r²SCAN run on Ag8Zn4In (C2/m) finished: volume = 16.7 Å³/atom
r²SCAN run on Bi₁₆S₄₈Sc₁₅Zr(1-11) (R3) finished: surface energy = 0.65 J/m2
HSE run on AgVAs2Se6 (P1) finished: calculated least direct gap = 1.57 eV
GGA-PBEsol run on CaMgSb (P4/nmm) finished: shear modulus = 20 GPa, Young's modulus = 51 GPa
r²SCAN run on Ca2Rh3 (Cmce) finished: volume = 20.3 Å³/atom
r²SCAN+rVV10 run on BGeTa₄ (P4/mcc) finished: volume = 15.0 Å³/atom
evGW0 from r²SCAN run on NiSi3P4 (I-42m) finished: least direct gap by evGW0 = 0.86 eV
r²SCAN+D4 run on N₂Y₃(01-18) (R-3m) finished: surface energy = 1.20 J/m2
r²SCAN run on LaTe₂ (C2/m) finished: elongation of the equilibrium shape = 1.14, flatness of the equilibrium shape = 1.12, mean surface energy of the equilibrium shape = 0.354 J/m², formation energy of a 5 nm particle = -1.425 eV per atom, sphericity of the equilibrium shape = 0.86
GGA-PBEsol run on Tb16FeP15 (Im-3m) finished: energy of formation = -1.48 eV/atom
r²SCAN run on F₃In(110) (Cmcm) finished: surface energy = 0.39 J/m2
r²SCAN run on ilmenite-type ZnSnO3 (R-3) finished: calculated gap's slope with the logarithm of the volume = -4.61 eV, gap's slope with pressure = 27.7 meV per GPa, calculated least direct gap's slope with the logarithm of the volume = -4.39 eV
HSE run on TbTiTaO6 (Pmn21) finished: volume = 11.7 Å³/atom
r²SCAN+rVV10 run on NiSbSe (P213) finished: density = 7.69 g/cm³, energy above competing phases = -28 meV/atom, cohesive energy = 3.80 eV/atom, states at Fermi level = 0.45 per eV per atom
r²SCAN run on VAl (Cmmm), (111) surface finished: surface energy = 1.94 J/m2
HSE run on O₇Pr₂Si₂ (P2₁/c) (remark: 4f moments left out) finished: net moment = 0.00 μB/atom
an optimally tuned hybrid with spin-orbit coupling run on O₆ScY₃ (R-3) finished: calculated band gap = 7.06 eV
HSE run on As₆Ca₅Sn₂ (Pbam) finished: calculated band gap = 0.80 eV
r²SCAN+rVV10 run on Mo₃₂OS₆₃ (P3m1) finished: density = 4.91 g/cm³, energy above competing phases = 5 meV/atom, cohesive energy = 5.05 eV/atom
r²SCAN run on Cu₃Er₂Si (Pmm2) finished: volume = 17.6 Å³/atom
HSE06, as a correction to r²SCAN+rVV10 run on CuIn3P2S2 (P-4m2), (001) surface finished: ionisation energy by HSE06 = 5.73 eV, electron affinity by HSE06 at the most stable face = 4.68 eV
r²SCAN+U run on MnWO4 (P2/c) finished: bulk modulus = 139 GPa; vs experiment: bulk modulus = 131 GPa (single crystal, high-pressure single-crystal diffraction of Macavei and Schulz)
an optimally tuned hybrid (PBE-based) run on anatase O₂Ti (I4₁/amd) finished: calculated excess of the least direct gap over the band gap, by the optimally tuned hybrid = 0.34 eV, tuned share of exact exchange at short range = 20.6 %, spread of the Wannier function that it's tuned on = 1.12 Å²
r²SCAN+rVV10 run on InS₃Sc (C2/m) finished: density = 3.92 g/cm³, energy above competing phases = 83 meV/atom, cohesive energy = 4.63 eV/atom
r²SCAN run on Ag₂₄NbS₃₂Sb₇(110) (Cm) finished: surface energy = 0.18 J/m2
r²SCAN run on N₂NbO₂Ta (P2₁) (remark: no self-trapped carrier was found) finished: electron self-trapping energy = 0.00 eV, self-trapping energy of an electron on a metal or metalloid = 0.00 eV
r²SCAN run on Ni₁₂P₇Sc₂(11-20) (P-6), spin polarization neglected finished: surface energy = 1.62 J/m2
r²SCAN run on La₃Sn₄(114) (Cmcm) finished: surface energy = 0.78 J/m2
the study of a defect (r²SCAN, against HSE06's band edges) run on PdSe2 (C2/c), interstitial Ni finished: defect's formation energy in mid-gap, under the growth that favours it = 0.96 eV, interstitial's formation energy in mid-gap, from its element = 0.34 eV
r²SCAN+rVV10 run on CuKTe₃Zr (Cmcm) finished: energy of formation = -0.95 eV/atom
DD-RSH-CAM with spin-orbit coupling run on H₄La₂Se (R-3m) finished: calculated excess of the least direct gap over the band gap by DD-RSH-CAM = 0.12 eV
r²SCAN+rVV10 run on TlSeS2 (P1) finished: volume = 28.1 Å³/atom